- Cu3Au-type MgPt3: r²SCAN shear modulus of elasticity 85 GPa, E-modulus 224 GPa
- ScMgPtAu in F-43m: r²SCAN V/N 17.5 Å3/atom
- PtPb3Bi in #136: r2SCAN+rVV10 upper band edge of the filled d manifold -1.69 eV
- PrMnCo4 in #187: r²SCAN ΔE_f -0.03 eV atom⁻¹
- Li2CrO4 in #122: GGA-PBEsol V/N 11.6 Å3/atom [experimental value: Li2CrO4 (R-3): volume 12.68 Å³/atom (diffraction)]
- Ti2RuIr2Sn2 in #160: GGA-PBE calculated energy band gap 0.37 eV
- LuCdB in #164: r²SCAN ΔE_f -0.42 eV atom⁻¹
- CsTl4Cl5 in #65: GGA-PBE density ρ 5.46 g/cm³, energy above the lowest-energy combination of other phases 42 meV atom⁻¹, cohesive energy (E_coh) 2.79 eV atom⁻¹